First-principles data

According to r²SCAN+rVV10, triclinic As6 Cd3 Mg1 Sb2 (P1) has an energy of formation of -0.17 eV/atom.
At the r2SCAN meta-GGA level, orthorhombic Ga2 O10 Pd7 (Imm2) (NSP calculation) shows an energy of formation of -0.94 eV/atom.
At the r2SCAN meta-GGA level, trigonal Ga2 Ni2 Ti1 (P3̄m1) shows an energy of formation of -0.45 eV/atom.
At the DFT (PBEsol) level, rock-salt ScS (Fm-3m) shows an energy of formation of -2.01 eV/atom. Experiment gives it a formation enthalpy of -413 kJ/mol (NaCl type, 298 K).
At the r2SCAN meta-GGA level, orthorhombic Cr1 Lu2 O12 Th3 (Cmmm) shows an energy of formation of -3.57 eV/atom.
According to r2SCAN meta-GGA, orthorhombic ordered Sn₀.₇₅Ge₀.₂₅ (Pmn2₁) has an energy of formation of 0.03 eV/atom.
At the r2SCAN meta-GGA level, tetragonal Ba1 O4 Pd2 (I4₁/a) shows an energy of formation of -1.28 eV/atom.
According to r2SCAN meta-GGA, ZnSiO3 (Pbca) has an energy of formation of -2.46 eV/atom. As measured, it has a formation enthalpy of -1232 kJ/mol (orthorhombic).
According to r2SCAN meta-GGA, fluorite-type PtAl2 (Fm-3m) has an energy of formation of -0.97 eV/atom. As measured, it has a formation enthalpy of -252 kJ/mol (quoted from the de Boer and Pretorius compilations).
According to HSE06 hybrid DFT, triclinic K1 Mo2 O4 (P1) has an energy of formation of -1.90 eV/atom.
At the r2SCAN meta-GGA level, Pb4Zr3TiO12 (R3c) shows an energy of formation of -2.66 eV/atom.
At the r²SCAN+rVV10 level, tetragonal Cu2 Ge2 Sr1 (I4/mmm) shows an energy of formation of -0.42 eV/atom.